Computed values

MnTe (P63/mmc), -2% uniaxial strain along [11-20] | PBEsol (remark: not the ground state; doubtful) | c-axis lattice parameter: 5.699 angstrom | mean NN distance: 2.751 angstrom | minimum first-shell coordination distance d$_{min}$ of Te: 2.751 angstrom | longest Te–neighbour distance in the first coordination sphere: 2.774 angstrom [expt.: unstrained MnTe (P63/mmc): a = 4.116, c = 6.661 Å (polycrystal, 4 K, neutron powder diffraction)]
tantalum nitride Ta$_4$N$_5$ (I4/m), -2% (110) biaxial strain | PBEsol | c-axis lattice parameter: 4.177 angstrom | density: 13.63 g/cm^3 | mean NN distance: 2.075 angstrom | minimum first-shell coordination distance d$_{min}$ of N: 2.057 angstrom | longest N–neighbour distance in the first coordination sphere: 2.219 angstrom | strain along the (110) plane normal: 1.365 % [expt.: unstrained Ta4N5 (tetragonal, I4/m): a = 6.84, c = 4.241 Å]
InBPAs (P3m1), -0.8% (10$\bar{1}$0) biaxial strain | PBEsol | c-axis lattice parameter: 6.342 angstrom | density: 5.092 g/cm^3 | mean NN distance: 2.139 angstrom | minimum first-shell coordination distance d$_{min}$ of In: 2.439 angstrom | longest In–neighbour distance in the first coordination sphere: 2.586 angstrom | strain along the (10$\bar{1}$0) plane normal: 0.594 %
strontium palladium oxide SrPdO$_2$ (P4/mmm), +2% (100) biaxial strain | PBEsol | c-axis lattice parameter: 3.458 angstrom | density: 6.587 g/cm^3 | mean NN distance: 2.175 angstrom | minimum first-shell coordination distance d$_{min}$ of O: 1.998 angstrom | longest O–neighbour distance in the first coordination sphere: 2.062 angstrom | strain along the (100) plane normal: -1.182 %
intermetallic NbRu$_2$Al (P4/mmm), +1.2% [100] uniaxial strain | PBE | c-axis lattice parameter: 6.082 angstrom | density: 8.992 g/cm^3 | mean NN distance: 2.674 angstrom | minimum first-shell coordination distance d$_{min}$ of Nb: 2.703 angstrom | longest Nb–neighbour distance in the first coordination sphere: 2.703 angstrom | mean transverse strain ε$_{trans}$: -0.327 %
zinc tin oxide ZnSnO$_2$ (P4mm) | PBE+D3(BJ) (remark: doubtful) | c-axis lattice parameter: 4.438 angstrom
Nb$_5$C$_2$N$_3$ (R$\bar{3}$m), +2% (10$\bar{1}$0) biaxial strain | PBE | c-axis lattice parameter: 39.60 angstrom | density: 7.784 g/cm^3 | mean NN distance: 2.207 angstrom | minimum first-shell coordination distance d$_{min}$ of C: 2.180 angstrom | longest C–neighbour distance in the first coordination sphere: 2.208 angstrom | strain along the (10$\bar{1}$0) plane normal: -1.430 %
rhodium silicide Rh$_3$Si$_2$ (P$\bar{3}$m1), +3% (10$\bar{1}$0) biaxial strain | PBEsol | c-axis lattice parameter: 5.223 angstrom | density: 8.489 g/cm^3 | mean NN distance: 2.361 angstrom | minimum first-shell coordination distance d$_{min}$ of Rh: 2.337 angstrom | longest Rh–neighbour distance in the first coordination sphere: 2.921 angstrom | strain along the (10$\bar{1}$0) plane normal: -2.641 %
yttrium ruthenium silicide YRu$_3$Si$_2$ (P6/mmm), +3% (10$\bar{1}$0) biaxial strain | PBEsol | c-axis lattice parameter: 3.731 angstrom | density: 7.641 g/cm^3 | mean NN distance: 2.545 angstrom | minimum first-shell coordination distance d$_{min}$ of Si: 2.426 angstrom | longest Si–neighbour distance in the first coordination sphere: 2.460 angstrom | strain along the (10$\bar{1}$0) plane normal: -2.603 %
barium cadmium fluoride BaCdF$_4$ (R$\bar{3}$m) | PBEsol (remark: doubtful) | c-axis lattice parameter: 19.68 angstrom
MnO (R-3m), -1% uniaxial strain along [11-20] | PBEsol | c-axis lattice parameter: 7.310 angstrom | density: 5.676 g/cm^3 | mean NN distance: 2.176 angstrom | minimum first-shell coordination distance d$_{min}$ of Mn: 2.176 angstrom | longest Mn–neighbour distance in the first coordination sphere: 2.195 angstrom | mean transverse strain ε$_{trans}$: 0.385 % [expt.: unstrained MnO (R-3m): a = 3.15, c = 7.592 Å (2 K, neutron powder diffraction); unstrained MnO (rock salt, Fm-3m): density 5.365 g/cm³ (298 K, X-ray)]
rutile SnO$_2$ (P4$_2$/mnm), +0.75% [100] uniaxial strain | PBEsol | c-axis lattice parameter: 3.202 angstrom | density: 6.875 g/cm^3 | mean NN distance: 2.065 angstrom | minimum first-shell coordination distance d$_{min}$ of O: 2.065 angstrom | longest O–neighbour distance in the first coordination sphere: 2.067 angstrom | mean transverse strain ε$_{trans}$: -0.296 % [expt.: unstrained SnO2 (tetragonal, P42/mnm): a = 4.738, c = 3.187 Å, density 7 g/cm³]